Computed values

Formula  Space group  Case  experiment  Method  Remark  Result
A-type O<sub>3</sub>Y<sub>2</sub>  P-3m1  under biaxial strain of -2% in the (10-10) plane  unstrained O3Y2 (Ia-3): volume = 14.81 Å³/atom (diffraction)  CHGNet 0.3.0 (machine-learned potential)  -  volume 13.7 Å³/atom
SSeSn  P3m1  -  -  PBE0@PBE  -  theoretical smallest direct gap 2.297 eV
ordered MoS<sub>1.5</sub>Te<sub>0.5</sub>  Imm2  -0.8% axial strain in the [100] direction  -  LDA  -  theoretical smallest direct gap 0.723 eV
ordered Sn<sub>0.125</sub>Ge<sub>0.125</sub>Si<sub>0.75</sub>  P1  P1 ordered phase, 67% dissimilar pairs  -  revTPSS  -  theoretical band gap 0.34 eV
Cr2Fe2C  P4/mmm  -1% uniaxial strain along [001]  -  MACE-MPA-0 (machine-learned potential)  -  energy relative to the unstrained cell 1.227 meV/atom; uniaxial stress, positive in tension -3.739 GPa
MoRu<sub>5</sub>  P-3m1  -  -  WC  -  theoretical band gap 0.00 eV
ordered Ga<sub>0.5</sub>Al<sub>0.5</sub>P  P3m1  -0.75% axial strain in the [11-20] direction  -  PBE  -  volume 20.8 Å³/atom
Fe<sub>2</sub>Ni<sub>3</sub>Pt<sub>3</sub>  Pmm2  under biaxial strain of +2.4% in the (001) plane  -  PBEsol  -  longest distance from Pt to its first shell of neighbours 2.754 Å; strain normal to the (001) plane -1.895 %
BrClIn<sub>2</sub>O<sub>2</sub>  Pmm2  -  -  r2SCAN+rVV10  -  mean electron effective mass 0.30 m_e
ordered Cs<sub>0.5</sub>Rb<sub>1.5</sub>Se<sub>3</sub>  Cm  -  -  LAK  doubtful: it includes the strain energy of another functional's geometry  formation energy -0.95 eV/atom
ordered In<sub>0.5</sub>Ga<sub>0.5</sub>N  P3m1  under biaxial strain of -2% in the (0001) plane  In0.5Ga0.5N (alloy, wurtzite, P63mc): band gap = 1.75 eV (film, 295 K, optical absorption)  HSE06@PBE  -  theoretical band gap 1.35 eV
MnPtTe<sub>2</sub>  P-3m1  -0.75% axial strain in the [11-20] direction  -  PBE  -  volume 22.1 Å³/atom
IrMoO<sub>5</sub>  Amm2  under biaxial strain of -1.6% in the (001) plane  -  PBEsol  -  energy relative to the unstrained cell 12.90 meV/atom; mean in-plane stress, positive in tension -9.965 GPa
GeTa  F-43m  -  -  PBEsol  -  volume 24.2 Å³/atom
2H-AgCoO2  P63/mmc  +2.25% biaxial strain in the (0001) plane  -  SevenNet-0 (machine-learned potential)  -  energy relative to the unstrained cell 7.944 meV/atom; mean in-plane stress, positive in tension 4.426 GPa
ordered Si<sub>0.5</sub>Ge<sub>0.25</sub>Sn<sub>0.25</sub>  P3m1  +0.75% axial strain in the [11-20] direction  -  PBE  -  volume 25.1 Å³/atom
Ba<sub>2</sub>O<sub>6</sub>SnTa  P4/mmm  in the unit cell of Pb<sub>2</sub>TaSnO<sub>6</sub>  -  LDA  -  density of states within about 0.2 eV of the Fermi level 0.370 states/eV per atom
Mo  P6<sub>3</sub>/mmc  -  -  spline MEAM (force field)  -  energy relative to the bcc structure 414.5 meV/atom
ZrTaAlC  P-6m2  -  -  optB88-vdW  -  theoretical band gap 0.00 eV
MnGa2O4  Fd-3m  -  -  SevenNet-l3i5 (machine-learned potential)  not the ground state  bulk modulus 166 GPa
AlAs<sub>6</sub>BIn<sub>4</sub>  P3m1  -  -  PBEsol  -  volume 24.9 Å³/atom
AsNa<sub>3</sub>  Fm-3m  uniaxial [110] strain of -1.5%, laterally clamped  -  HSE06@PBE  -  theoretical smallest direct gap 0.892 eV
AlGa<sub>2</sub>Sb<sub>3</sub>  P3m1  under biaxial strain of +1.6% in the (0001) plane  -  PBE  -  volume 30.9 Å³/atom
Sc6GaTe2  P-62m  -  -  LDA  -  density of states within about 0.2 eV of the Fermi level 1.229 states/eV per atom